Simulation summary

DFT (PBEsol) gives KAgRbIrH6 (F-43m) a mean electron effective mass of 0.57 electron masses. PET-MAD-S 1.6 (machine-learned potential) gives trigonal B3PAsSb (P3m1) (-1.5% biaxial strain in the (0001) plane) a volume of 14 Å³ per atom. r2SCAN meta-GGA predicts that tetragonal PtRu (P4/mmm) has a lowest optical phonon at the zone centre (negative if imaginary) of 157.0 cm⁻¹. r²SCAN+rVV10 predicts that trigonal WTaSe2Te2 (P3m1) (-1% biaxial strain in the (0001) plane) has a density of states within about 0.2 eV of the Fermi level of 0.474 states/eV per atom, an energy relative to the unstrained cell of 2.872 meV/atom and a mean in-plane stress, positive in tension of -1.905 GPa. optB88-vdW predicts that cubic RhScLiSb (F-43m) has a lowest optical phonon at the zone centre (negative if imaginary) of 153.4 cm⁻¹. DFT (PBEsol) predicts that trigonal Y3Te2Se (P-3m1) has a lattice constant a of 4.188 Å, a lattice constant c of 10.42 Å, a density of 6.305 g/cm³ and a mean distance to the nearest neighbour of 2.938 Å. r2SCAN meta-GGA predicts that tetragonal Ru2Ir (I4/mmm) has a density of states within about 0.2 eV of the Fermi level of 0.915 states/eV per atom, a mean Fermi velocity of 6.007 10⁵ m/s, a Drude plasma energy (mean over directions) of 9.322 eV, a Drude plasma energy (in the basal plane) of 9.614 eV, a Drude plasma energy (along c) of 8.709 eV and a resistivity times mean free path, ρλ (mean over directions) of 4.503 10⁻¹⁶ Ω m². DFT-LDA predicts that tetragonal ZnMnS2 (P-4m2) has a net magnetic moment of 0.0 μB per atom. In experiments on SnAgSc (P-62m), the volume is 20.94 Å³/atom (293 K, diffraction). PET-OMat-S (machine-learned potential) gives orthorhombic SnAgSc (Amm2) a volume of 21 Å³ per atom. r2SCAN meta-GGA gives tetragonal Rh3Ti2Mg (P4/mmm) a resistivity at 300 K of 53 μΩ cm. r²SCAN+D3(BJ) gives trigonal antimony telluroiodide (P3m1) a highest zone-centre vibration of the computed cell of 180.7 cm⁻¹. DFT (PBEsol) gives cubic magnesium hexafluorostannate (Fm-3m) (at 16 GPa) (remark: without LO-TO splitting) a highest zone-center phonon frequency of 784 cm⁻¹. r²SCAN+D3(BJ) predicts that trigonal TeAsBr (P3m1) (remark: without LO-TO splitting) has a highest zone-center phonon frequency of 236 cm⁻¹. r2SCAN meta-GGA predicts that bilayer nickelate La326 has a calculated band gap of 0.0 eV. HSE06 hybrid DFT gives tetragonal RuSrP (P4/nmm) (-1.6% biaxial strain in the (001) plane) a calculated band gap of 0.0 eV. DFT (PBEsol) gives orthorhombic Os4LuYSi4 (Cmmm) a density of 11.60 g/cm³, a mean distance to the nearest neighbour of 2.533 Å, a lattice constant a of 5.827 Å, a lattice constant b of 9.585 Å, a lattice constant c of 5.827 Å and a mean distance from Y to its 16 nearest neighbours of 3.158 Å. DFT (PBEsol) predicts that Cr2AlB (P63/mmc) (-0.8% uniaxial strain along [11-20]) has a volume of 11 Å³ per atom. DFT-LDA gives chalcopyrite AlGaAs2 a calculated band gap of 1.2 eV. r2SCAN meta-GGA gives tetragonal digallium pentatelluride (I4/m) a shear modulus (Hill average) of 17.89 GPa, a Young's modulus (Hill average) of 40.75 GPa, an elastic constant C11 of 41.59 GPa, an elastic constant C12 of -3.34 GPa, an elastic constant C13 of 9.44 GPa and an elastic constant C33 of 65.17 GPa. MACE-MPA-0 (machine-learned potential) predicts that orthorhombic potassium zirconate (Cmmm) has a formation energy of -2.4 eV per atom. r2SCAN meta-GGA predicts that Zr2Sb2S (I4/mmm) has a density of 4.027 g/cm³, a mean distance to the nearest neighbour of 2.568 Å, a lattice constant a of 5.571 Å, a lattice constant c of 12.17 Å and a mean distance from the Sb site to its 4 nearest neighbours of 2.866 Å. DFT (PBEsol) gives monoclinic Pb3CdSe2STe (Cm) a formation energy of -0.4 eV per atom. r2SCAN meta-GGA gives rhombohedral CrBaF6 (R-3m) (at 4 GPa) a net magnetic moment of 0.2 μB per atom. rigid-ion Morse (force field) predicts that orthorhombic magnesium aluminate (Cmcm) (+1% uniaxial strain along [001]) has an energy relative to the unstrained cell of 0.788 meV/atom and a uniaxial stress, positive in tension of 2.959 GPa. EAM (force field) gives hexagonal Cu6TaTi2 (P6/mmm) a shear modulus (Hill average) of 46.72 GPa, a Young's modulus (Hill average) of 124.1 GPa, an elastic constant C11 of 203.1 GPa, an elastic constant C12 of 88.10 GPa, an elastic constant C13 of 65.17 GPa and an elastic constant C33 of 237.4 GPa. r2SCAN meta-GGA predicts that cubic PtPdGe (F-43m) has a volume of 16 Å³ per atom. DFT (PBEsol) predicts that tetragonal PdV5 (P4/mmm) has a formation energy of -0.1 eV per atom. PBEsol+DMFT predicts that tetragonal Mn4Pd3Pt (I4/mmm) (-3.6% uniaxial strain along [100]) has a largest lasting moment of a d shell in the paramagnet of 3.942 μB and a largest instantaneous moment of a d shell of 4.033 μB. DFT-LDA predicts that BaMgN12 (F222) has a mean electron effective mass of 0.73 electron masses. DFT (PBEsol) gives triclinic Al2Ga2TeS3Se2 (P1) a volume of 24 Å³ per atom. HSE06 hybrid DFT gives monoclinic SrSF6 (C2/m) a volume of 18 Å³ per atom. DFT-LDA gives cubic Sn2Ni (Fm-3m) a formation energy of -0.2 eV per atom.